1. Si: vdW-DF3-opt2 unit-cell parameter a 5.451 Å; vs expt.: a = 5.431 Å (crystalline)
2. orthorhombic GdFeO₃: PBE G_iso 68.2 GPa, effective isotropic Young modulus Y 180 GPa, isotropic transverse contraction ratio 0.318, c11 251 GPa, c12 135 GPa, c13 123 GPa
3. hexagonal Ti₅Si₃: MS2 G_iso 104 GPa, effective isotropic Young modulus Y 255 GPa, isotropic transverse contraction ratio 0.218, c11 306 GPa, c12 116 GPa, c13 54.6 GPa; vs expt.: shear modulus = 96 GPa (single crystal, Hill average of elastic constants measured by resonance), Young's modulus = 268 GPa (nanoindentation), Poisson's ratio = 0.22 (hexagonal D88 (Mn5Si3 type), single crystal, derived from measured single-crystal elastic constants), C11 = 285 GPa (hexagonal Ti5Si3, 298 K), C12 = 106 GPa (single crystal, rectangular parallelepiped resonance), C13 = 53.4 GPa (single crystal, rectangular parallelepiped resonance)
4. anatase TiO₂ (I4₁/amd): revPBE unit-cell parameter a 3.817 Å, lattice constant c 9.775 Å; vs expt.: a = 3.784, c = 9.515 Å (anatase)
5. rhombohedral LiCa₃OsO₆ (R3̄c): PBE compressional wave velocity vp 5.84 km/s, transverse sound speed cT 3.28 km/s, θD 468 K
6. chromite (FeCr₂O₄): AM05 spin magnetic moment of Fe 3.03 μB, spin magnetic moment of Cr 2.29 μB
7. LiBH4 (Pnma): r2SCAN+D3 heat of formation -0.4 eV/atom; vs expt.: formation enthalpy = -186.6 kJ/mol (298 K)
8. ferroelectric NaNO₂: rev-vdW-DF2, Reuss's bound, as under hydrostatic pressure bulk modulus 26 GPa; vs expt.: bulk modulus = 21.9 GPa (single crystal, diamond-anvil single-crystal XRD)
9. rhombohedral Cr₂O₃ (R3̄c): r2SCAN+rVV10 (remark: the highest polar mode's) zone-center TO phonon frequency 625 cm⁻¹
10. hexagonal EuAuSb (P6₃/mmc): revPBE+D3 heat of formation -0.9 eV/atom
11. hexagonal Be₃Al₂Si₆O₁₈ (P6/mcc): AM05 V/N 12 Å³/atom; vs expt.: volume = 11.64 Å³/atom (diffraction)
12. hP12-WB2 (P63/mmc): HSEsol V/N 9 Å³/atom; vs expt.: volume = 8.91 Å³/atom (diffraction)
13. cubic Laves phase GdIr₂: B3LYP magnetic moment per atom 2.3 Bohr magnetons per atom; vs expt.: saturation moment per atom = 2.28 μB (cubic Laves)
14. hcp Tb (P63/mmc): r2SCAN0 bulk modulus 43 GPa; vs expt.: bulk modulus = 39.9 GPa (α, hcp, isothermal)
15. orthorhombic BaTm₂ZnO₅ (Pnma): r2SCAN0 (remark: 4f levels left out) theoretical bandgap 5.9 eV
16. B1 LaP: revPBE+D3 V/N 26 Å³/atom; vs expt.: volume = 27.18 Å³/atom (diffraction)